DFT results

formula & symmetry & case & measured & functional & remark & magnetic moment [μB per atom] \\
\hline
uranium copper arsenide (UCuAs2) & P4/nmm & - & saturation moment per atom = 0.3175 μB (single crystal, magnetisation) & PBEsol+SOC & - & 0.42 \\
intermetallic Ni2Co3 & I4/mmm & fixed Rh2Co3 cell & unstrained Co0.6Ni0.4 (alloy, Fm-3m): saturation moment per atom = 1.33 μB & MVS & - & 1.45 \\
intermetallic Cr3Co & Pm-3n & +1.6% uniaxial deformation along [001] & - & PBEsol & - & 0.34 \\
intermetallic UIn3 & Pm-3m & - & - & TM & not the ground state & 0.67 \\
Ni3Co4Al & P4/mmm & on the lattice of Ti3Co4Al & - & PBEsol & - & 0.96 \\
intermetallic WCo4Al5 & P4/mmm & - & - & r2SCAN+rVV10 & - & 0.10 \\
vanadium niobium chromium nitride (VNb2Cr2N5) & Imm2 & - & - & r2SCAN & - & 0.61 \\
Co3GeTe4 & I-42m & - & - & PBEsol & - & 0.07 \\